Simulation summary

Compound & Space group & System & Method & Remark & Result & measured \\
\hline
AgS2 & Cc & neutral Ag-on-S antisite (site 4 of 4), 36-atom cell, S-rich & r2SCAN+D4 & - & formation energy 1.92 eV & - \\
Cu2BrCl3 & Pm & - & rev-vdW-DF2 & - & computed band gap 0.00 eV & - \\
ZnP2 & Pna21 & (100) surface, 9.2 Å film & r2SCAN+D3(BJ) & - & surface energy 0.79 J/m2 & - \\
tetragonal lithium aluminate (LiAlO2) & I4_1/amd, #141 & - & rigid-ion Morse (force field) & - & volume 7.8 Å³/atom & LiAlO2 (P41212): volume 10.52 Å³/atom (diffraction) \\
orthorhombic Pd3Au2Mg & Cmmm, #65 & - & r²SCAN & - & volume 16.0 Å³/atom & - \\
tetragonal Mg3Cd3Zn2Se8 & P-4, #81 & Sb on the Cd site (site 2 of 2), 1 in 6 & r²SCAN & doubtful: the moment doesn't fit the electron count, so bands are partly filled on this k-mesh & computed widest gap near the Fermi level 0.358 eV; computed gap between filled and empty levels 0.000 eV & - \\
tetragonal Sr2Rh3PdGe4 & P-4m2, #115 & neutral interstitial Ge, 30-atom cell & HSE & - & density of states within about 0.4 eV of the Fermi level 0.406 states/eV per atom & - \\
(110)-oriented tetragonal Fe2PtPdNi2 surface & P4/mmm, #123 & 7.4 Å film & r²SCAN & - & magnetic moment 1.44 μB/atom & - \\
(110)-oriented tetragonal MoRuAl surface & I4mm, #107 & 4.2 Å film & r2SCAN+SOC & - & surface energy 2.63 J/m2 & - \\
tetragonal Cu2AlBS4 & I-4, #82 & - & PET-MAD-S 1.6 (machine-learned potential) & - & volume 16.2 Å³/atom & - \\
Zr4Ir3Co & Pm & - & LDA & - & density of states within about 0.4 eV of the Fermi level 0.682 states/eV per atom & - \\
tetragonal MnPt5P & P4/mmm, #123 & - & HSE & - & density of states within about 0.4 eV of the Fermi level 0.331 states/eV per atom; spin polarisation near the Fermi level 12.03 %; largest spin moment on one atom 4.425 μB & ordered moment 3.051 μB (for Mn, 9 K, powder neutron diffraction) \\
(10-10)-oriented hexagonal BaCu2Si surface & P6_3/mmc, #194 & 10.7 Å film & HSE & - & work function 2.73 eV & - \\
(10-10)-oriented hexagonal Ti3Cu4Ge2 surface & P-62m, #189 & 15.9 Å film & GGA-PBEsol & - & work function 3.75 eV & - \\
orthorhombic Sc2Pd2Ge3 & Cmcm, #63 & - & PET-MAD-S 1.6 (machine-learned potential) & - & formation energy -0.78 eV/atom & - \\
rhombohedral Zn3Ga2Se6 & R3, #146 & Sb on the Se site (site 1 of 4), 1 in 18 & r2SCAN+SOC & doubtful: it includes the strain energy of another functional's geometry & substitution energy 2.45 eV & - \\
Pd5Sn & C2/m & - & HSE & - & density of states within about 0.4 eV of the Fermi level 0.441 states/eV per atom & - \\
orthorhombic La2GaSi3 & Fmmm, #69 & K on the La site (next to 4 Ga and 8 Si), 25% K & r2SCAN+SOC & - & density of states within about 0.4 eV of the Fermi level 0.479 states/eV per atom & - \\
monoclinic InGa2AlAs4 & C2/m, #12 & neutral antisite In on the Ga sublattice, 32-atom cell & LDA & - & density of states within about 0.4 eV of the Fermi level 0.385 states/eV per atom & - \\
rhombohedral Na2HfI6 & R-3, #148 & 2D form, 1 layer & rev-vdW-DF2 & - & ionization potential 6.67 eV & - \\
tetragonal ScSi2TaO8 & I-4, #82 & Zr on the Sc site, 1 in 4 & DSH & doubtful: the k-mesh, or the interpolation on it, may be too coarse & computed widest gap near the Fermi level 5.108 eV & - \\
Ru2CoNi2Al5 & P4/mmm & (110) surface, 8.3 Å film & r²SCAN & - & density of states within about 0.2 eV of the Fermi level 0.480 states/eV per atom; spin polarisation near the Fermi level -2.17 %; largest spin moment on one atom 1.119 μB & - \\
tetragonal Hf2PdNi3Al2 & P-4m2, #115 & Fe on the Ni site (site 2 of 3), 1 in 12 & GGA-PBEsol & - & substitution energy 0.41 eV & - \\
Co2Au10In3Sn & Cm & - & PET-OMat-S (machine-learned potential) & - & formation energy -0.01 eV/atom & - \\
monoclinic Ga2V2O7 & C2/m, #12 & - & PBEsol+DMFT & - & largest lasting moment of a d shell in the paramagnet 0.709 μB; largest instantaneous moment of a d shell 1.600 μB; mass enhancement of the quasiparticles 2.287 & - \\
(001)-oriented monoclinic Sr5Ca2 surface & C2/m, #12 & 9.1 Å film & r²SCAN & - & work function 2.51 eV & - \\
Ru2NiCuAl2 & P4mm & neutral Ni-on-Al antisite (8-fold site), 24-atom cell, from the pure elements & rVV10 & doubtful: it includes the strain energy of another functional's geometry & formation energy 1.41 eV & - \\
orthorhombic NbPtSi & Pnma, #62 & - & GGA-PBEsol & - & volume 15.0 Å³/atom & volume 15.00 Å³/atom (diffraction) \\
tetragonal IrCo3Al4 & P4/mmm, #123 & - & GGA-PBEsol & - & largest spin moment on one atom 0.007 μB; spin polarisation near the Fermi level 1.33 % & - \\
(010)-oriented rhombohedral Cd5Se3Te2 surface & R3m, #160 & 8.8 Å film & PET-MAD-S 1.6 (machine-learned potential) & - & surface energy 0.30 J/m2 & - \\
tetragonal YZrCu4Si4 & P4/mmm, #123 & - & r²SCAN & - & formation energy -0.56 eV/atom & - \\
Mg3Pb4S7 & R-3m & neutral S vacancy (site 2 of 4), 42-atom cell & r²SCAN & - & mean outward shift of the defect site's first shell of neighbours -0.106 Å; largest shift of a host atom 0.112 Å & - \\